- arsenic monosulfide (AsS) (P63mc, No. 186): HSE06+D3(BJ) computed electronic band gap 0.00 eV [measured: AsS (P21/c): band gap 2.4 eV (single crystal, photoconductivity threshold)]
- Cu5Ir (P4/mmm, No. 123): MACE-MPA-0 (machine-learned potential) min. optical phonon freq. at Γ (imag. as negative) 69.46 cm^-1
- Zn2AlBiO6 (R3, No. 146): GGA-PBEsol threshold energy for strong absorption (10 per micrometer) 1.928 eV, reflectivity at 589 nm 27.31 %, RI at 589 nm 2.965, extinction coefficient at 589 nm 0.771, RI at 193 nm 2.217, extinction coefficient at 193 nm 0.703
- YLuTi2O6 (P-3m1), on the lattice of YLuAl2O6: GGA-PBEsol magnetic moment per atom 0.04 μB per atom
- V2SSe3 (Pmm2, No. 25): rVV10 density of states N(E) averaged over approximately E_F ± 0.4 eV 0.419 states/eV per atom, spin polarization near E_F -27.10 %, highest spin magnetic moment among all atomic sites 0.918 Bohr magnetons
- CuAuLi8 (I41/a, No. 88), +1% biaxial strain in (001), no Poisson relaxation: HSE computed electronic band gap 0.00 eV
- BaPb4Te5 (Immm): SCAN (remark: doubtful) average electron effective mass 0.16 mₑ
- Ti3Bi2Sb (Cmcm): GGA-PBEsol formation energy -0.33 eV/atom
- LiNbO3-type zinc metagermanate (R3c, No. 161), at 1.5 GPa: HSE volume per atom 9.4 Å3/atom
- tribarium tungstate (Ba3WO6) (Fm-3m, No. 225), at 5 GPa: GGA-PBEsol (remark: doubtful) reciprocal of the direction-averaged inverse hole effective mass 0.742 mₑ
- Si2BGe (C2/m): HSE (remark: doubtful: a label or description may not fit the structure that was computed) density of states N(E) averaged over approximately E_F ± 0.2 eV 0.370 states/eV per atom
- CZTS (Cu2ZnSnS4) (Ama2, No. 40): r²SCAN ρ 4.601 g/cc, mean distance to the closest neighbouring atom 2.313 Å, length of lattice vector a 7.662 Å, lattice parameter b 7.644 Å, cell parameter along the c axis 10.83 Å, ⟨d⟩ from the Sn site to its 4 NNs 2.443 Å [measured: Cu2ZnSnS4 (tetragonal, I-4): density 4.6 g/cm³]